First-principles data

| formula | symmetry | experiment | method | mean atomic volume [Å³ per atom] |
|---|---|---|---|---|
| Bi₃LaMn₄O₁₂ | #6 | - | r2SCAN+U | 12.2 |
| O₃Tm₂ | #206 | volume 14.43 Å³/atom (diffraction) | r²SCAN | 14.0 |
| Rh₄Si₁₀Y₅ | #127 | - | r²SCAN | 17.7 |
| ordered Tl₂Te₀.₅Se₀.₅ | #11 | - | r2SCAN+rVV10 | 31.3 |
| perovskite CaCsH₃ | #221 | - | r²SCAN | 19.5 |
| CuRu₅Y₆ | #71 | - | r²SCAN | 19.7 |
| BaGeInPd₂ | #129 | - | r²SCAN | 22.6 |
| CuZn3Se4 | P-43m | - | r²SCAN | 22.1 |
| HoS₄SiTl | #11 | - | r2SCAN+rVV10 | 23.8 |
| NbWSe5 | P21/m | - | r2SCAN+rVV10 | 22.0 |
| BaBe₄Li₂O₆ | #130 | - | r²SCAN | 9.0 |
| C₁₆H₁₂N₈Zn | #15 | - | r2SCAN+rVV10 | 11.1 |
| C₁₂H₁₆FeN₆O₂S₂ | #2 | volume 11.20 Å³/atom (293 K, diffraction) | r2SCAN+rVV10 | 9.9 |
| CGaMoTi | #164 | - | r²SCAN | 13.4 |
| Ca₂MnO₆Pu | #148 | - | r2SCAN+U | 12.6 |
| Ga₂IrNiRh₄ | #123 | - | r²SCAN | 13.4 |
| CScSi₂Y₃ | #71 | - | r²SCAN | 22.1 |
| Al₃Cl₁₂NaNi | #14 | - | r2SCAN+U+rVV10 | 26.5 |
| Cs₂O₉P₂V₂ | #2 | - | r2SCAN+U | 17.5 |
| C₂FeO₆ | #147 | - | r2SCAN+U+rVV10 | 10.2 |
| AcO₉Os₂Tl₃ | #164 | - | r²SCAN | 14.9 |
| Ag₅Zn | #167 | - | r²SCAN | 16.7 |
| Ga₃Pt₄SbSr₂ | #115 | - | r²SCAN | 20.6 |
| BaP₃Pd₃Sr | #71 | - | r²SCAN | 19.9 |
| Mn₂O₆Th | #12 | - | r2SCAN+U | 12.2 |
| Na2MgMoO4 | P2/m | - | r2SCAN+U | 11.0 |
| Ga₂ScTi | #123 | - | r²SCAN | 17.2 |
| Sn₃Sr₂Zn | #194 | - | r²SCAN | 30.4 |
| LiN₈NdP₄ | #62 | - | r²SCAN | 11.2 |
| body-centered cubic Na | - | volume 37.98 Å³/atom (78 K, diffraction) | r²SCAN | 37.7 |
| Mg2ZnIn | P4/mmm | - | r²SCAN | 20.1 |
| BaLaNi₄Si₂ | #187 | - | r²SCAN | 18.6 |